Relaxed structures from a DFT study of Ba on Zr's site in HfZrO4 (Cmmm)

They can include metastable forms and reference structures, such as a clean host or a free molecule. Learned potentials proposed many of the starting structures, and made any amorphous part.

A periodic cell (BaHf12O48Zr11), relaxed in DD-RSH-CAM with forces of up to 0.24 eV/Å left:
72
Lattice="6.855 -6.8707 0 -6.855 -6.8707 0 0 0 -9.7154" pbc="T T T"
O -1.403 -10.258 -9.699
O 1.271 -10.209 -9.709
Hf 3.376 -10.154 -9.696
O 2.19 -6.814 -9.691
O -1.385 -3.427 -9.71
Hf -0.061 -0.08 -9.699
O -4.201 -8.54 -8.997
O 0.059 -12.437 -8.119
Zr -0.028 -10.325 -8.096
O 3.457 -8.801 -8.071
O -0.033 -8.193 -8.08
Zr 3.512 -6.777 -8.067
O -0.111 -5.598 -8.068
O 3.425 -4.576 -8.107
O -3.621 -4.435 -8.102
Zr -0.036 -3.47 -8.108
O -0.066 -1.364 -8.071
Ba -2.926 -6.682 -8.028
O -1.403 -10.258 -6.49
O 1.272 -10.246 -6.465
Hf 3.377 -10.206 -6.47
O 2.193 -6.801 -6.468
O 4.787 -6.784 -6.455
O -1.367 -3.466 -6.477
O 1.325 -3.427 -6.501
Hf -6.779 -6.889 -6.449
Hf 0.116 -6.912 -6.409
O -4.815 -6.932 -6.264
Hf 3.385 -3.599 -6.305
O -1.826 -6.962 -5.943
O -3.466 -9.031 -4.872
O -3.473 -4.731 -4.893
Zr -0.043 -3.453 -4.854
O -0.023 -12.408 -4.838
Zr -0.018 -10.313 -4.838
O 3.424 -8.965 -4.782
O 0.204 -8.242 -4.794
Zr -3.456 -6.865 -4.826
Zr 3.504 -6.939 -4.826
O 0.161 -5.522 -4.827
O 3.425 -4.805 -4.817
O -0.072 -1.342 -4.82
O -1.375 -3.534 -3.251
O 1.302 -10.39 -3.223
O -1.353 -10.301 -3.23
Hf -6.819 -6.873 -3.216
O -4.756 -6.875 -3.198
O -2.047 -6.864 -3.208
Hf 0.047 -6.873 -3.239
O 2.163 -6.836 -3.243
O 4.791 -6.816 -3.206
Hf -3.472 -3.512 -3.22
O 1.296 -3.399 -3.24
Hf 3.386 -3.397 -3.229
O -3.414 -8.989 -1.718
O 3.414 -8.941 -1.684
O 0.187 -8.234 -1.661
Zr -3.32 -6.869 -1.669
O 0.12 -5.554 -1.656
Zr -0.028 -10.3 -1.611
Zr 3.426 -6.875 -1.648
O 3.392 -4.75 -1.649
Zr -0.053 -3.486 -1.632
O -0.073 -1.362 -1.628
O 0.09 -12.445 -1.537
O -3.499 -4.753 -1.526
O -1.824 -6.942 -0.429
Hf 3.336 -3.455 -0.124
O -4.734 -7.442 -0.025
Hf 0.127 -6.899 -0.028
O 4.788 -6.832 -0.008
O 1.234 -3.637 -0.034

A periodic cell (BaHf12O48Zr11, charge -1, net moment 1 μB), relaxed in DD-RSH-CAM with forces of up to 0.22 eV/Å left:
72
Lattice="6.855 -6.8707 0 -6.855 -6.8707 0 0 0 -9.7154" pbc="T T T"
O 0.043 -12.416 -8.099
Zr 0.005 -10.305 -8.098
O -3.421 -9.19 -8.099
O 3.429 -8.945 -8.099
O -0.03 -8.196 -8.099
Ba -3.448 -6.871 -8.098
Zr 3.423 -6.87 -8.099
O -0.029 -5.544 -8.099
O 3.43 -4.792 -8.099
O -3.42 -4.555 -8.099
Zr 0.003 -3.435 -8.099
O 0.045 -1.324 -8.099
O -1.328 -10.328 -6.479
O 1.334 -10.287 -6.478
Hf 0.017 -6.87 -6.453
O 2.123 -6.869 -6.474
O 4.733 -6.869 -6.476
Hf 6.836 -6.87 -6.452
O 1.335 -3.455 -6.478
O -1.327 -3.412 -6.479
Hf 3.431 -10.22 -6.427
Hf 3.431 -3.525 -6.421
O -4.925 -6.869 -6.126
O -1.933 -6.871 -6.143
Zr 0.003 -10.306 -4.856
O -3.423 -9.022 -4.878
O -3.422 -4.718 -4.878
Zr 0.003 -3.434 -4.856
O -0.108 -12.392 -4.834
O 3.43 -8.96 -4.819
O 0.106 -8.219 -4.836
Zr -3.423 -6.87 -4.831
Zr 3.431 -6.872 -4.842
O 0.106 -5.522 -4.835
O 3.43 -4.783 -4.816
O -0.106 -1.348 -4.834
O 1.336 -10.364 -3.241
Hf -3.424 -10.269 -3.241
O -1.33 -10.247 -3.241
Hf -6.854 -6.87 -3.242
O -4.784 -6.87 -3.241
O -2.063 -6.871 -3.241
Hf 0.008 -6.87 -3.241
O 2.116 -6.871 -3.241
O 4.744 -6.872 -3.241
Hf -3.424 -3.47 -3.241
O -1.33 -3.492 -3.241
O 1.337 -3.377 -3.241
O 3.43 -8.96 -1.663
Zr -3.423 -6.869 -1.651
O 3.431 -4.782 -1.666
O -0.108 -12.392 -1.648
Zr 0.003 -10.306 -1.627
O -3.423 -9.022 -1.604
O 0.106 -8.218 -1.647
Zr 3.431 -6.872 -1.64
O 0.105 -5.522 -1.647
O -3.422 -4.718 -1.604
Zr 0.002 -3.434 -1.627
O -0.107 -1.348 -1.648
O -4.925 -6.869 -0.357
O -1.933 -6.871 -0.339
Hf 3.43 -10.22 -0.055
Hf 3.43 -3.525 -0.061
O -1.327 -10.327 -0.003
O 1.334 -10.286 -0.004
Hf 0.017 -6.87 -0.029
O 2.124 -6.869 -0.009
O 4.733 -6.87 -0.006
Hf 6.836 -6.87 -0.03
O 1.335 -3.455 -0.004
O -1.326 -3.412 -0.003

A periodic cell (BaHf12O48Zr11, charge -2), relaxed in DD-RSH-CAM:
72
Lattice="6.855 -6.8707 0 -6.855 -6.8707 0 0 0 -9.7154" pbc="T T T"
O 2.154 -6.868 -9.707
O 0.016 -12.405 -8.096
Zr -0.016 -10.306 -8.095
O -3.537 -9.23 -8.095
O 3.466 -8.89 -8.095
O -0.066 -8.177 -8.095
Ba -3.128 -6.854 -8.096
Zr 3.524 -6.861 -8.095
O -0.073 -5.557 -8.096
O 3.46 -4.833 -8.096
O -3.55 -4.489 -8.096
Zr -0.017 -3.427 -8.096
O 0.011 -1.328 -8.095
O -1.342 -10.302 -6.475
O 1.298 -10.243 -6.473
Hf 3.402 -10.231 -6.476
Hf -6.815 -6.867 -6.455
O 2.155 -6.866 -6.484
O 1.298 -3.482 -6.476
Hf 3.403 -3.489 -6.476
O -1.343 -3.43 -6.475
Hf 0.082 -6.868 -6.438
O 4.78 -6.864 -6.447
O -4.863 -6.871 -6.214
O -1.858 -6.873 -6.028
Zr -0.013 -10.294 -4.851
O -3.449 -9.015 -4.869
O -3.448 -4.715 -4.875
Zr -0.013 -3.438 -4.851
O -0.06 -12.389 -4.838
O 3.422 -8.946 -4.813
O 0.147 -8.216 -4.82
Zr -3.433 -6.866 -4.828
Zr 3.439 -6.864 -4.841
O 0.145 -5.516 -4.824
O 3.422 -4.783 -4.818
O -0.063 -1.343 -4.836
Hf -0.001 -13.736 -3.238
O 1.318 -10.359 -3.238
Hf 3.408 -10.318 -3.238
O -1.342 -10.243 -3.238
O -4.785 -6.864 -3.237
O -2.061 -6.862 -3.238
Hf 0.001 -6.864 -3.237
O 2.126 -6.86 -3.238
O 4.77 -6.861 -3.238
O -1.342 -3.492 -3.238
O 1.316 -3.377 -3.238
Hf 3.408 -3.417 -3.238
O 3.422 -8.946 -1.663
O 0.15 -8.216 -1.657
O 0.144 -5.516 -1.651
O 3.422 -4.783 -1.657
O -0.059 -12.389 -1.637
Zr -0.012 -10.294 -1.625
O -3.45 -9.016 -1.607
Zr -3.433 -6.865 -1.647
Zr 3.439 -6.864 -1.635
O -3.447 -4.715 -1.601
Zr -0.013 -3.438 -1.624
O -0.063 -1.343 -1.64
O -1.857 -6.879 -0.448
O -4.863 -6.871 -0.261
O -1.342 -10.301 -0.001
O 1.298 -10.243 -0.002
Hf 3.402 -10.231 0
Hf -6.815 -6.867 -0.02
Hf 0.081 -6.869 -0.037
O 4.78 -6.864 -0.029
O 1.298 -3.481 0
Hf 3.403 -3.488 0
O -1.343 -3.429 -0.001

A periodic cell (BaHf12O48Zr11, charge -1, net moment 1 μB), relaxed in DD-RSH-CAM with forces of up to 0.17 eV/Å left:
72
Lattice="6.855 -6.8707 0 -6.855 -6.8707 0 0 0 -9.7154" pbc="T T T"
O 2.159 -6.867 -9.692
O 1.284 -3.488 -9.713
O 0.005 -12.405 -8.099
Zr -0.03 -10.303 -8.108
O -3.522 -9.201 -8.1
O 3.46 -8.89 -8.109
O -0.036 -8.173 -8.11
Zr 3.606 -6.86 -8.13
O -0.113 -5.57 -8.085
O 3.436 -4.833 -8.096
O -3.562 -4.503 -8.102
Zr -0.041 -3.413 -8.106
O -0.01 -1.325 -8.099
Ba -3.029 -6.832 -8.002
O -1.361 -10.318 -6.49
O 1.28 -10.229 -6.469
Hf 3.379 -10.219 -6.492
Hf -6.82 -6.869 -6.467
Hf 0.234 -6.851 -6.495
O 2.203 -6.893 -6.497
O 1.281 -3.486 -6.49
Hf 3.382 -3.481 -6.485
O -1.363 -3.427 -6.484
O 4.796 -6.866 -6.45
O -4.856 -6.873 -6.233
O -1.794 -7.164 -5.951
Zr -0.053 -10.324 -4.865
O -3.497 -9.01 -4.856
O 0.029 -8.182 -4.877
O 0.107 -5.525 -4.879
O -3.434 -4.762 -4.909
Zr -0.033 -3.43 -4.863
O -0.067 -12.397 -4.837
O 3.422 -8.955 -4.818
Zr 3.476 -6.867 -4.835
O 3.423 -4.789 -4.831
O -0.065 -1.337 -4.836
Zr -3.574 -6.884 -4.734
O 1.304 -10.34 -3.273
O 2.104 -6.868 -3.279
Hf -0.032 -6.837 -3.261
O 1.299 -3.402 -3.25
O -1.358 -10.255 -3.242
O -4.814 -6.875 -3.196
O 4.753 -6.865 -3.22
Hf 6.805 -6.873 -3.224
O -2.098 -6.849 -3.243
Hf -3.455 -3.465 -3.249
O -1.353 -3.491 -3.244
Hf 3.387 -3.434 -3.235
O 3.403 -8.957 -1.682
O 0.128 -8.204 -1.682
O 0.124 -5.522 -1.664
O 3.398 -4.79 -1.655
O -0.031 -12.394 -1.636
Zr -0.015 -10.291 -1.637
O -3.467 -9.014 -1.614
Zr -3.428 -6.877 -1.585
Zr 3.382 -6.872 -1.638
O -3.468 -4.73 -1.612
Zr -0.018 -3.435 -1.629
O -0.039 -1.338 -1.633
O -1.874 -6.884 -0.397
O -4.804 -6.871 -0.153
Hf 0.091 -6.88 -0.063
O 4.792 -6.864 -0.067
O -1.35 -10.301 -0.015
O 1.286 -10.24 -0.013
Hf 3.387 -10.245 -0.013
Hf -6.78 -6.857 -0.021
Hf 3.391 -3.476 0.001
O -1.358 -3.435 -0.014

A periodic cell (BaHf12O48Zr11, charge +2), relaxed in HSE06 with forces of up to 0.12 eV/Å left:
72
Lattice="6.855 -6.8707 0 -6.855 -6.8707 0 0 0 -9.7154" pbc="T T T"
O -1.32 -10.266 -9.696
O 1.346 -10.21 -9.677
O 2.155 -6.846 -9.688
Hf 6.69 -6.835 -9.697
Hf -3.431 -3.527 -9.664
O -1.308 -3.462 -9.714
O 1.436 -3.121 -9.702
O -4.719 -8.861 -9.184
O 0.07 -12.368 -8.128
Zr 0.047 -10.255 -8.072
O 3.479 -8.974 -8.063
O -0.123 -8.103 -8.061
Zr 3.444 -6.939 -8.057
O 0.053 -5.455 -8.086
O -3.414 -4.738 -8.084
O 3.377 -4.649 -8.139
O -0.145 -1.289 -8.07
Ba -2.976 -7.338 -8.002
Zr -0.189 -3.387 -7.987
Hf 0.061 -13.67 -6.451
O 1.301 -10.262 -6.46
O -1.423 -10.241 -6.527
O 2.176 -6.798 -6.459
O 4.772 -6.725 -6.474
Hf -3.479 -3.545 -6.471
O 1.356 -3.355 -6.527
Hf 0.093 -6.772 -6.397
O -1.349 -3.453 -6.39
O -4.814 -6.898 -6.303
Hf 3.396 -3.765 -6.304
O -1.867 -6.709 -6.011
O -3.418 -9.061 -4.966
O -0.035 -12.34 -4.822
Zr -0.059 -10.23 -4.843
O 3.449 -9.025 -4.848
O 0.124 -8.157 -4.824
Zr 3.523 -7.002 -4.83
Zr -3.477 -6.856 -4.834
O 0.221 -5.441 -4.78
O -3.518 -4.774 -4.807
Zr 0.081 -3.355 -4.842
O -0.076 -1.28 -4.837
O 3.404 -4.839 -4.718
O 1.317 -10.279 -3.253
Hf -3.431 -10.198 -3.253
O -1.355 -3.494 -3.277
Hf 0.018 -13.683 -3.219
O -1.326 -10.256 -3.204
Hf 3.376 -10.344 -3.229
O -4.763 -6.972 -3.184
O 2.147 -6.957 -3.247
O -2.034 -6.904 -3.21
O 4.781 -6.869 -3.204
Hf 0.075 -6.808 -3.223
O 1.33 -3.258 -3.19
O 3.411 -4.837 -1.762
Zr 3.397 -7.003 -1.652
Zr -3.29 -6.908 -1.698
Zr -0.154 -3.353 -1.714
Zr 0.081 -10.224 -1.628
O -3.282 -9.061 -1.582
O 3.489 -9.033 -1.598
O 0.14 -8.156 -1.607
O 0.213 -5.417 -1.612
O -3.543 -4.816 -1.592
O -0.197 -1.295 -1.617
O 0.119 -12.381 -1.546
O -1.893 -6.722 -0.334
Hf 3.606 -3.737 -0.207
O -4.915 -7.654 -0.143
Hf 0.088 -6.779 -0.006
O 4.72 -6.707 0

A periodic cell (BaHf12O48Zr11, charge +1, net moment 1 μB), relaxed in HSE06 with forces of up to 0.58 eV/Å left:
72
Lattice="6.855 -6.8707 0 -6.855 -6.8707 0 0 0 -9.7154" pbc="T T T"
O -1.4 -10.237 -9.693
O 1.296 -10.221 -9.687
Hf 3.39 -10.243 -9.683
Hf 6.688 -6.863 -9.691
O 2.17 -6.794 -9.681
O -4.521 -8.558 -9.041
O 0.057 -12.402 -8.118
Zr -0.023 -10.284 -8.083
O 3.439 -8.868 -8.067
O -0.066 -8.153 -8.075
Zr 3.473 -6.835 -8.052
O -0.107 -5.557 -8.069
O -3.503 -4.578 -8.097
O 3.441 -4.618 -8.109
Zr -0.064 -3.434 -8.089
O -0.13 -1.32 -8.082
Ba -2.892 -6.893 -8.009
O 1.294 -10.261 -6.477
Hf 3.388 -10.287 -6.471
O -1.408 -10.241 -6.49
Hf -6.786 -6.864 -6.454
O 2.194 -6.773 -6.452
O 4.791 -6.757 -6.462
O -1.35 -3.455 -6.457
O 1.35 -3.397 -6.518
Hf 0.12 -6.859 -6.399
O -4.807 -6.936 -6.328
Hf 3.396 -3.678 -6.293
O -1.824 -6.872 -5.933
O -3.451 -9.035 -4.919
O -3.492 -4.755 -4.863
O -0.022 -12.39 -4.828
Zr -0.011 -10.288 -4.839
O 3.443 -8.991 -4.807
O 0.201 -8.22 -4.815
Zr 3.54 -6.963 -4.821
Zr -3.486 -6.865 -4.85
O 0.197 -5.491 -4.809
O 3.437 -4.822 -4.752
Zr -0.01 -3.42 -4.848
O -0.074 -1.318 -4.825
O 2.155 -6.88 -3.264
O 1.315 -10.357 -3.224
O -1.341 -10.256 -3.222
Hf -3.447 -10.213 -3.243
Hf -6.826 -6.855 -3.21
O -4.761 -6.914 -3.201
O -2.038 -6.895 -3.236
Hf 0.064 -6.858 -3.244
O 4.795 -6.856 -3.181
Hf -3.459 -3.501 -3.223
O -1.361 -3.517 -3.244
O 1.323 -3.335 -3.229
Zr -3.286 -6.864 -1.721
Zr 3.381 -6.933 -1.657
O 0.148 -5.52 -1.659
O 3.417 -4.785 -1.703
Zr 0.004 -10.265 -1.613
O -3.396 -9.001 -1.639
O 3.428 -8.977 -1.648
O 0.2 -8.204 -1.639
Zr -0.044 -3.446 -1.636
O -0.052 -1.33 -1.586
O 0.087 -12.409 -1.544
O -3.518 -4.785 -1.545
O -1.838 -6.891 -0.425
Hf 3.395 -3.591 -0.167
O -4.822 -7.521 -0.055
Hf 0.123 -6.848 -0.023
O 4.728 -6.783 -0.016
O 1.294 -3.602 -0.014
O -1.364 -3.425 -0.009

A periodic cell (BaHf12O48Zr11, charge +2), relaxed in DD-RSH-CAM with forces of up to 0.13 eV/Å left:
72
Lattice="6.855 -6.8707 0 -6.855 -6.8707 0 0 0 -9.7154" pbc="T T T"
O -1.306 -10.275 -9.701
O 1.344 -10.228 -9.678
O 2.157 -6.845 -9.694
Hf 6.683 -6.843 -9.696
O 4.715 -6.729 -9.709
Hf -3.425 -3.505 -9.669
O -1.296 -3.45 -9.706
O -4.717 -8.853 -9.2
O 0.063 -12.374 -8.125
Zr 0.046 -10.264 -8.07
O 3.468 -8.95 -8.066
O -0.128 -8.113 -8.062
Zr 3.431 -6.928 -8.054
O 0.041 -5.467 -8.089
O -3.409 -4.698 -8.081
O 3.387 -4.622 -8.138
O -0.13 -1.294 -8.067
Ba -3.022 -7.265 -8.008
Zr -0.168 -3.395 -7.985
O -1.406 -10.257 -6.518
O 1.302 -10.268 -6.464
O 2.169 -6.798 -6.458
O 4.753 -6.743 -6.471
Hf -3.473 -3.516 -6.47
O 1.354 -3.374 -6.512
Hf 0.041 -13.67 -6.446
Hf 0.08 -6.783 -6.399
O -1.341 -3.446 -6.406
O -4.835 -6.886 -6.275
Hf 3.406 -3.746 -6.302
O -1.88 -6.728 -6.017
O -3.419 -9.063 -4.952
O -0.042 -12.349 -4.818
Zr -0.051 -10.239 -4.841
O 3.445 -9.018 -4.84
O 0.124 -8.165 -4.822
Zr 3.516 -6.994 -4.827
Zr -3.481 -6.848 -4.837
O 0.202 -5.455 -4.782
O -3.504 -4.764 -4.817
Zr 0.078 -3.363 -4.84
O -0.069 -1.285 -4.834
O 3.411 -4.839 -4.726
Hf -3.425 -10.205 -3.254
O -1.347 -3.481 -3.27
Hf 0.018 -13.688 -3.217
O -1.315 -10.258 -3.209
O 1.321 -10.289 -3.248
Hf 3.384 -10.348 -3.229
O -4.755 -6.944 -3.184
O -2.041 -6.9 -3.213
O 2.148 -6.949 -3.239
O 4.774 -6.88 -3.209
Hf 0.076 -6.819 -3.225
O 1.329 -3.28 -3.195
O 3.428 -4.837 -1.751
Zr 3.403 -7 -1.652
Zr -3.281 -6.906 -1.704
Zr -0.148 -3.365 -1.713
Zr 0.084 -10.232 -1.629
O -3.278 -9.058 -1.596
O 3.479 -9.027 -1.604
O 0.137 -8.165 -1.612
O 0.194 -5.436 -1.61
O -3.513 -4.805 -1.585
O -0.191 -1.302 -1.617
O 0.096 -12.391 -1.548
O -1.894 -6.75 -0.335
O -4.919 -7.656 -0.151
Hf 3.618 -3.72 -0.208
Hf 0.087 -6.792 -0.007
O 1.455 -3.104 -0.002

A periodic cell (BaHf12O48Zr11, charge +1, net moment 1 μB), relaxed in DD-RSH-CAM with forces of up to 0.38 eV/Å left:
72
Lattice="6.855 -6.8707 0 -6.855 -6.8707 0 0 0 -9.7154" pbc="T T T"
O -1.398 -10.246 -9.695
O 1.293 -10.235 -9.687
Hf 3.395 -10.234 -9.69
Hf 6.67 -6.871 -9.695
O 2.17 -6.793 -9.683
O -4.546 -8.488 -9.07
O 0.037 -12.413 -8.118
Zr -0.027 -10.292 -8.085
O 3.432 -8.861 -8.071
O -0.061 -8.161 -8.077
Zr 3.466 -6.838 -8.051
O -0.112 -5.565 -8.066
O 3.442 -4.612 -8.106
O -3.483 -4.54 -8.096
Zr -0.061 -3.442 -8.087
O -0.128 -1.323 -8.083
Ba -2.89 -6.844 -8.016
O -1.402 -10.254 -6.485
O 1.288 -10.268 -6.477
Hf 3.39 -10.268 -6.469
Hf -6.791 -6.87 -6.451
O 2.193 -6.779 -6.452
O 4.781 -6.771 -6.459
O -1.343 -3.448 -6.454
O 1.352 -3.41 -6.517
Hf 0.118 -6.868 -6.397
O -4.811 -6.933 -6.311
Hf 3.399 -3.683 -6.29
O -1.825 -6.889 -5.934
O -3.454 -9.047 -4.91
O -3.482 -4.748 -4.867
O -0.024 -12.397 -4.826
Zr -0.004 -10.296 -4.833
O 3.44 -8.985 -4.806
O 0.202 -8.223 -4.814
Zr 3.531 -6.958 -4.819
Zr -3.484 -6.866 -4.849
O 0.187 -5.5 -4.81
O 3.438 -4.821 -4.752
Zr -0.009 -3.424 -4.846
O -0.065 -1.321 -4.822
O 2.157 -6.879 -3.259
O 1.317 -10.363 -3.222
O -1.336 -10.255 -3.221
Hf -3.439 -10.218 -3.238
Hf -6.823 -6.863 -3.208
O -4.751 -6.906 -3.203
O -2.04 -6.9 -3.239
Hf 0.063 -6.863 -3.243
O 4.788 -6.866 -3.186
Hf -3.451 -3.499 -3.225
O -1.351 -3.514 -3.243
O 1.323 -3.349 -3.228
Zr -3.271 -6.865 -1.731
Zr 3.384 -6.934 -1.658
O 0.146 -5.525 -1.661
O 3.42 -4.786 -1.694
Zr 0.007 -10.27 -1.611
O -3.404 -9.008 -1.633
O 3.423 -8.975 -1.649
O 0.2 -8.207 -1.635
O -3.497 -4.781 -1.55
Zr -0.03 -3.45 -1.63
O -0.054 -1.331 -1.589
O 0.065 -12.415 -1.545
O -1.835 -6.891 -0.43
Hf 3.39 -3.599 -0.169
O -4.822 -7.457 -0.077
Hf 0.122 -6.852 -0.024
O 4.715 -6.793 -0.014
O 1.295 -3.595 -0.007
O -1.354 -3.42 -0.007
